DFT results

Within r2SCAN, CoHf2Sb in P21/m, monoclinic is found to have an atomic volume of 19.3 A^3/atom.
Within r2SCAN+rVV10, Zn3CaSb3 in P63/m, hexagonal is found to have a ⟨ε_2^inter⟩ (800–2500 nm) of 9.0.
BiZnIr in I4/mmm, tetragonal was studied in r2SCAN, where its principal EFG component V_zz at the Zn site equals 11.3 ×10²¹ V/m², its η of the EFG at Zn equals 0.88, its Zn quadrupolar coupling constant C_Q (absolute value) equals 33.2 MHz, its highest NQR transition frequency for Zn equals 8.97 MHz, its principal EFG component V_zz at the Bi site equals -11.3 ×10²¹ V/m² and its η of the EFG at Bi equals 0.00.
Within r2SCAN+rVV10, PtRb3O2 in Pnnm, orthorhombic is found to have an energy above the hull (EAH) of 0.0 meV per atom, a cohesive energy E_c of 3.45 eV/atom, a volumetric mass density of 5.48 g/cc and a formation enthalpy with spin-orbit coupling of -1.059 eV/atom.
ZnMgBa in P-62m, hexagonal was studied in r2SCAN, where its plasma frequency equals 3.11 eV, its r.m.s. Fermi speed equals 3.94 ×10⁵ m/s, its ρ·λ equals 22.0 ×10⁻¹⁶ Ω m², its lowest Drude plasma frequency equals 2.79 eV, its maximum plasma frequency equals 3.67 eV and its ρλ product along the best axis equals 15.2 ×10⁻¹⁶ Ω m².
Within r2SCAN+rVV10, Sn2AgLaSe4 in P2/m, monoclinic is found to have an energy above the hull (EAH) of 121 meV per atom, a cohesive energy E_c of 4.04 eV/atom, a volumetric mass density of 6.22 g/cc and a formation enthalpy with spin-orbit coupling of -0.891 eV/atom.
Within r2SCAN+U+rVV10, MnSb2F12 in P-1, triclinic is found to have a Mn 3d orbital occupancy per atom of 5.1, an occupied Mn 3d band centre relative to the VBM of -1.34 eV, a Sb 5s orbital occupancy per atom of 0.6, an occupied Sb 5s band centre relative to the VBM of -8.86 eV, a Sb 5p orbital occupancy per atom of 0.8 and an occupied Sb 5p band centre relative to the VBM of -5.50 eV.
Within r2SCAN, Ga2Ru2LaB in P4/mmm, tetragonal is found to have a CIE L* of 72, an a* of 4, a b* (CIELAB color) of 3 and a colour coordinate C* (CIELAB) of 5.
Y5Ag2 in C2/c was studied in r2SCAN, where its shear modulus G equals 19.6 GPa, its elastic modulus equals 51.9 GPa, its Poisson's ratio ν equals 0.32, its volumetric mass density equals 5.45 g/cc, its bulk modulus B equals 47.0 GPa and its universal anisotropy equals 0.83.
ordered Mg0.5Zn0.5S in Pna21, orthorhombic was studied in HSE06, where its theoretical band gap equals 4.03 eV.
Within HSE06, C11H14N3O5P in P-1 is found to have a theoretical E_g^dir of 5.19 eV and a theoretical band gap including spin-orbit coupling of 5.14 eV.
Within r2SCAN, VMnMg2N4 in Pmn21, orthorhombic is found to have a Mn quadrupolar coupling constant C_Q (absolute value) of 38.8 MHz, a highest NQR transition frequency for Mn of 10.9 MHz, a principal EFG component V_zz at the V site of 2.59 ×10²¹ V/m², a η of the EFG at V of 0.73, a V quadrupolar coupling constant C_Q (absolute value) of 3.26 MHz and a highest NQR transition frequency for V of 0.658 MHz.
Within r2SCAN, MnRh4CuIn2 in P4/mmm is found to have an incompressibility of 180 GPa.
Within r2SCAN, Ga3ZnAg in Cmcm, orthorhombic is found to have an average net Bader charge per Ag atom of -0.22 e, an average net Bader charge per Zn atom of -0.04 e and an average net Bader charge per Ga atom of 0.09 e.
HfCuGaAl in Pmmm was studied in r2SCAN, where its atomic volume equals 15.7 A^3/atom.
Within r2SCAN, IrAg2NaCl6 in R-3, rhombohedral is found to have a nearest-neighbour bond length d(Ir–Cl) of 2.36 Å, a nearest-neighbour bond length d(Ag–Cl) of 2.61 Å and a nearest-neighbour bond length d(Na–Cl) of 2.80 Å.
Within r2SCAN, tetragonal boropollucite CsSi2BO6 is found to have a shear modulus G of 56.0 GPa, an elastic modulus of 140 GPa, a Poisson's ratio ν of 0.25, a volumetric mass density of 3.56 g/cc, a bulk modulus B of 92.3 GPa and a universal anisotropy of 0.20.
Measurements on YbCu2 (Imma) find a volume of 18.22 Å³/atom (diffraction). Within r2SCAN, YbCu2 in Imma is found to have an atomic volume of 17.4 A^3/atom.
TaTiGeC in P63mc, hexagonal was studied in r2SCAN, where its Ti 3d orbital occupancy per atom equals 2.9, its normalized first moment of the occupied Ti 3d projected density of states about E_F equals -2.91 eV, its Ta 5d orbital occupancy per atom equals 3.9, its normalized first moment of the occupied Ta 5d projected density of states about E_F equals -3.78 eV, its Ge 4s orbital occupancy per atom equals 1.4 and its normalized first moment of the occupied Ge 4s projected density of states about E_F equals -9.13 eV.
MnMo2Ta3 in Cmmm, orthorhombic was studied in r2SCAN, where its ⟨ε_2^inter⟩ (800–2500 nm) equals 33.
2H-LiTaSe2 in P63/mmc was studied in r2SCAN, where its electron effective mass m* equals 0.52 m₀.
In3Au4Sb3 in P3m1, trigonal was studied in r2SCAN, where its Re ε_r at 633 nm wavelength equals -17 and its imaginary part of the dielectric constant at a wavelength of 633 nm equals 25.
Within r2SCAN, Zr4NiIr in I422 is found to have an unscreened Drude plasma frequency ħω_p of 3.03 eV, a smallest principal Drude plasma energy ħω_p of 2.84 eV, a first (lowest) plasmon energy of 16.28 eV, a −Re(ε)/Im(ε) at a wavelength of 633 nm of 0.17, a solar absorptance α_s (opaque) of 37 % and a fraction of daylight transmitted by a 10-nm-thick film of 20 %.
C20H12Cd3N14S6 in P-1, triclinic was studied in HSE06, where its theoretical E_g^dir equals 3.31 eV and its theoretical band gap including spin-orbit coupling equals 3.28 eV.